First-principles data

Task: estimate the LDA result for a sheet of hafnium diselenide (+2.4% uniaxial strain in its plane, at right angles to a shortest lattice vector, other dimensions held) (remark: without LO-TO splitting).
Answer: highest phonon wavenumber at q = 0 (without LO–TO splitting) 222 cm⁻¹

Task: estimate the PBE result for Cd3In2GeO8 (space group Cm, monoclinic) (+2.25% biaxial strain in the (001) plane).
Answer: average volume per atom 14 Å3/atom

Q: What does PET-MAD-S 1.6 (machine-learned potential) give for ordered Hf0.25Zr0.5Ti0.25Si2 (space group Cm, monoclinic)?
A: The bulk elastic modulus is 126 GPa.

Task: estimate the PBE result for YbMnO2 (space group R-3m) (remark: not the ground state; doubtful).
Answer: hole effective mass (harmonic mean over directions) 0.884 m0

Task: estimate the PBE result for ordered CuIn0.5Ga0.5O2 (space group P-3m1, trigonal).
Answer: second-order elastic constant C33 368.4 GPa, second-order elastic constant C44 23.15 GPa, Voigt-Reuss-Hill Poisson ratio ν_VRH 0.355, longitudinal sound velocity vl (polycrystalline) 5.535 km/s, polycrystalline transverse sound velocity 2.622 km/s and Debye temperature from elastic wave velocities 374.9 K

Q: What does PBEsol give for CdVBiO6 (space group P-1)?
A: The average volume per atom is 13 Å3/atom.

When unstrained Ti0.5Zr0.5O2 (alloy, Pbcn) is measured, the highest zone-centre phonon is 799 cm⁻¹ (Raman spectroscopy).
Task: estimate the PW91 result for ordered Ti0.5Zr0.5O2 (space group Cmmm, orthorhombic) (on the lattice of HfZrO4) (remark: without LO-TO splitting).
Answer: highest phonon wavenumber at q = 0 (without LO–TO splitting) 680 cm⁻¹

In experiments on Se0.5Te0.5 (alloy, P3121), the optical gap is 0.75 eV (approximate, nominal composition, optical absorption).
Task: estimate the r2SCAN+rVV10 result for TeSe (space group P3221, trigonal).
Answer: theoretical smallest direct gap 0.646 eV

Q: What does PBEsol give for Ba3ZrTi2O9 (space group Pmm2, orthorhombic)?
A: The average volume per atom is 13 Å3/atom.

In the lab, LiCl (Fm-3m) shows a band gap of 9.3 eV (NaCl structure).
Task: estimate the GW (G0W0 from LDA) result for rock-salt lithium chloride (space group Fm-3m, cubic).
Answer: theoretical energy gap 9.0 eV

Q: What does EAM (force field) give for Au3Ag5 (space group Pm, monoclinic)?
A: The average volume per atom is 17 Å3/atom.

Task: estimate the HSE06@PBE result for ordered Ge0.25Si0.75O2 (space group C2, monoclinic) (+2% biaxial strain in the (100) plane).
Answer: theoretical energy gap 6.9 eV

Task: estimate the PET-OMat-S (machine-learned potential) result for Si3C2Ge (space group P3m1).
Answer: average volume per atom 13 Å3/atom

Task: estimate the PBEsol result for Mn3Fe9Co4 (space group Pmmm, orthorhombic) (-1.5% uniaxial strain along [001]).
Answer: density of states within about 0.4 eV of the Fermi energy 0.985 states/eV per atom, spin polarisation in the vicinity of the Fermi level 19.48 % and maximum spin magnetic moment on a single atom 2.481 μ_B

Q: What does PBEsol give for Nb2TiVO8 (space group Cm, monoclinic) (+1.5% uniaxial strain along [010], other dimensions held)?
A: The nearest-neighbor distance averaged over all atoms is 1.901 angstrom, the shortest V–neighbor distance in the first coordination shell is 1.859 angstrom and the longest V bond length in the first coordination shell is 2.193 angstrom.

Task: estimate the r2SCAN result for YSc2InN4 (space group I4/mmm, tetragonal).
Answer: conduction-band effective mass 0.36 m0